crystal, symmetry, case, method, remark, result, experiment
(11-20) Ba2N surface, "R-3m, no. 166", 4.0 Å thick layer, r2SCAN+D3(BJ)+SOC, doubtful, average DOS within approximately ±0.2 eV of the Fermi level 0.438 states/eV per atom, -
MgAl7, R-3m, -, GGA-PBEsol, -, average DOS within approximately ±0.2 eV of the Fermi level 0.380 states/eV per atom, -
(110) Heusler SnMnNi2 surface, "Fm-3m, no. 225", 8.4 Å thick layer, DFT-LDA, -, average DOS within approximately ±0.2 eV of the Fermi level 0.659 states/eV per atom; spin polarization around the Fermi energy -31.96 %; maximum spin magnetic moment on a single atom 3.645 μB, -
BaTl2, P63/mmc, "(11-20) surface, 7.9 Å film", GGA-PBEsol, -, average DOS within approximately ±0.2 eV of the Fermi level 0.958 states/eV per atom, -
(010) AgAu surface, "Pmmn, no. 59", 10.1 Å thick layer, GGA-PBE, -, average DOS within approximately ±0.2 eV of the Fermi level 0.272 states/eV per atom, -
rutile WO2, P42/mnm, "(100) surface, 10.0 Å film", GGA-PBE, -, average DOS within approximately ±0.2 eV of the Fermi level 0.354 states/eV per atom, -
(101) CuO surface, "P42/mmc, no. 131", 10.0 Å thick layer, GGA-PBE, -, average DOS within approximately ±0.2 eV of the Fermi level 0.561 states/eV per atom, -
NiFeB2, "Pmn21, no. 31", -, r²SCAN, doubtful, average DOS within approximately ±0.2 eV of the Fermi level 0.261 states/eV per atom, -
(100) SnNiAg2 surface, "P4/nmm, no. 129", 6.3 Å thick layer, GGA-PBEsol, -, average DOS within approximately ±0.2 eV of the Fermi level 0.623 states/eV per atom, -
MgSc2Ga2, P4/mbm, "(100) surface, 10.8 Å film", DFT-LDA, -, average DOS within approximately ±0.2 eV of the Fermi level 0.925 states/eV per atom, -
PdBi, "P63/mmc, no. 194", -, DFT-LDA, -, average DOS within approximately ±0.2 eV of the Fermi level 0.477 states/eV per atom; average Fermi velocity 8.524 10⁵ m/s, -
awaruite (FeNi3), -, -, GGA-PBEsol, -, average DOS within approximately ±0.2 eV of the Fermi level 0.708 states/eV per atom; average Fermi velocity 3.369 10⁵ m/s; spin polarization around the Fermi energy -58.48 %; maximum spin magnetic moment on a single atom 2.886 μB, "ordered moment 2.75 μB (for Fe, neutron diffraction)"
rhombohedral Bi, R-3m, -, WC, "doubtful: the k-mesh, or the interpolation on it, may be too coarse", average DOS within approximately ±0.2 eV of the Fermi level 0.063 states/eV per atom, -
(010) HfTi2CN2 surface, "Imm2, no. 44", 8.7 Å thick layer, r²SCAN, -, average DOS within approximately ±0.2 eV of the Fermi level 0.277 states/eV per atom, -
2H-NbS2, -, -, rSCAN, -, average DOS within approximately ±0.2 eV of the Fermi level 0.845 states/eV per atom, -
FeCl2, "R-3m, no. 166", -, rev-vdW-DF2, -, average DOS within approximately ±0.2 eV of the Fermi level 0.806 states/eV per atom; average Fermi velocity 1.494 10⁵ m/s; spin polarization around the Fermi energy -100 %; maximum spin magnetic moment on a single atom 3.498 μB, "ordered moment 4.4 μB (hexagonal, for Fe, neutron diffraction)"